DFT results

We ran PBEsol on Ga$_{7}$AlP$_{8}$ [P$\bar{4}$m2, #115] (remark: without LO-TO splitting) and found that its highest phonon wavenumber at q = 0 (without LO–TO splitting) is 460 1/cm.
When trigonal VReS4 [#164] (ε_biax = +1.5% in the (0001) plane) is calculated with optB88-vdW, the magnetic moment per atom is 0.11 μB per atom.
We ran PET-OMat-S+D3(BJ) (machine-learned potential) on Bi$_{3}$SbTe$_{6}$ [C2/m, #12] and found that its atomic volume is 33.4 Å^3/atom.
When Ge$_{2}$ZrHfO$_{6}$ [P4/mmm, #123] is calculated with LDA (remark: doubtful), the conduction-band effective mass is 0.27 mₑ.
When CdZn3O4 [Cm] (+2% biaxial strain in the (100) plane) is calculated with PBE+D3, the hole effective mass m$_{h}$* harmonically averaged over directions is 0.272 mₑ.
When ice VIII (H2O) [I41/amd] (-1% biaxial strain in the (001) plane) is calculated with PBE+D3(BJ), the total energy per atom referenced to zero strain is 0.521 meV per atom and the average in-plane stress (tensile positive) is -0.599 GPa.
We ran WC on BaWP$_{2}$O$_{8}$ [C2/m, #12] (remark: doubtful: it includes the strain energy of another functional's geometry) and found that its E$_{f}$ is -2.35 eV atom⁻¹.
We ran LDA on 2H-silver indium oxide (biaxially strained by -1% in the (0001) plane) and found that its atomic volume is 14.1 Å^3/atom. As measured, unstrained AgInO2 (R-3m) has a volume of 14.63 Å³/atom (diffraction).